DFT results

According to HSE06, Rh2Sb2VY [No. 31] has a computed smallest direct band-gap energy E_g,dir of 1.30 eV, a computed band gap in the presence of spin-orbit coupling of 0.96 eV and a computed smallest same-k valence-to-conduction gap with SOC of 1.29 eV.
At the HSE06 level, Tl2IBr3 [Ibam] shows a computed smallest direct band-gap energy E_g,dir of 2.51 eV, a computed band gap in the presence of spin-orbit coupling of 2.38 eV and a computed smallest same-k valence-to-conduction gap with SOC of 2.47 eV.
At the HSE06 level, C7H4N4O3Zn [No. 14] shows a computed smallest direct band-gap energy E_g,dir of 4.57 eV and a computed band gap in the presence of spin-orbit coupling of 4.57 eV.
At the GW (G₀W₀@r2SCAN) level, Al2Ga3La3O14Sn [No. 150] shows a computed smallest direct band-gap energy E_g,dir of 6.34 eV, a Z(VBM) of 0.77, a Z factor at the conduction band edge of 0.84, a computed band gap in the presence of spin-orbit coupling of 6.25 eV and a computed smallest same-k valence-to-conduction gap with SOC of 6.35 eV.
At the HSE06 level, Ba3O4Pb [No. 12] shows a computed smallest direct band-gap energy E_g,dir of 3.86 eV, a computed band gap in the presence of spin-orbit coupling of 3.14 eV and a computed smallest same-k valence-to-conduction gap with SOC of 3.46 eV.
At the HSE06 level, C4H7NO5 [P212121] shows a computed smallest direct band-gap energy E_g,dir of 6.20 eV and a computed band gap in the presence of spin-orbit coupling of 6.20 eV.
According to HSE06, Br8CdFe2Rb [No. 12] has a computed smallest direct band-gap energy E_g,dir of 0.69 eV.
According to GW (G₀W₀@r2SCAN), BO2TeY [No. 36] has a computed smallest direct band-gap energy E_g,dir of 3.56 eV, a Z(VBM) of 0.79, a Z factor at the conduction band edge of 0.79, a computed band gap in the presence of spin-orbit coupling of 2.87 eV and a computed smallest same-k valence-to-conduction gap with SOC of 3.49 eV.
At the HSE06 level, C4H6N2OS [No. 19] shows a computed smallest direct band-gap energy E_g,dir of 4.95 eV and a computed band gap in the presence of spin-orbit coupling of 4.94 eV.
At the r2SCAN+rVV10 level, GeKSe4Sm [No. 4] (remark: 4f levels left out) shows a computed smallest direct band-gap energy E_g,dir of 2.04 eV. As measured, it has a band gap of 2.2 eV.
At the HSE06 level, NaMo6Br13 [P-1] shows a computed smallest direct band-gap energy E_g,dir of 3.13 eV.
At the HSE06 level, F7Li3Mg2 [No. 36] shows a computed smallest direct band-gap energy E_g,dir of 9.94 eV and a computed band gap in the presence of spin-orbit coupling of 9.94 eV.